DFT results

| Crystal | Space group | System | Functional | Remark | Result | observed |
|---|---|---|---|---|---|---|
| NaCl-type HgTe | - | - | DFT (PBEsol) | - | elastic stiffness c44 14.80 GPa; ν_VRH 0.352; longitudinal acoustic velocity (polycrystalline average) 2.924 km s⁻¹; polycrystalline transverse sound velocity 1.397 km s⁻¹; Debye temperature (elastic) 155.7 K | HgTe (F-43m): Poisson's ratio 0.35 (290 K, Hill average from single-crystal stiffnesses), longitudinal speed of sound 2.76 km/s (298 K); HgTe (sphalerite, F-43m): Debye temperature 144 K (0 K) |
| α-MnTe | P6_3/mmc | - | DFT (PBE) | doubtful | D(E) averaged from about 0.2 eV below to about 0.2 eV above EF 0.124 states/eV per atom | - |
| delafossite AgInO2 | R-3m | - | DFT (PBEsol) | - | unit cell dimension a 3.275 Å; lattice constant c 18.83 Å; ρ_calc 7.255 g/cm^3; average nearest-neighbour interatomic distance 2.093 Å | a = 3.276, c = 18.875 Å (3-layer polytype, powder X-ray diffraction) |
| GaAl2BN4 | Pm | - | HSE06@PBE | - | calculated electronic band gap 5.06 eV | - |
| WMoS2Se2 | - | sheet | DFT (PBEsol) | - | effective mass of electrons 0.46 mₑ | - |
| HfMo2N3 | P63/mmc | - | DFT (r2SCAN) | doubtful: it includes the strain energy of another functional's geometry | formation energy from the elements -0.83 eV per atom | - |
| CoNiSi4 | P4/mmm | uniaxially strained by -1.5% along [100] | DFT (PBE) | - | lattice constant c 5.421 Å; ρ_calc 4.925 g/cm^3; average nearest-neighbour interatomic distance 2.316 Å; minimum first-shell distance around Si 2.308 Å; maximum first-shell bond length around silicon 2.780 Å; average transverse strain 0.479 % | - |
| TaSbO5 | P1 | P1 order with 67% unlike pairs | DFT (PBEsol) | - | formation energy from the elements -2.07 eV per atom | - |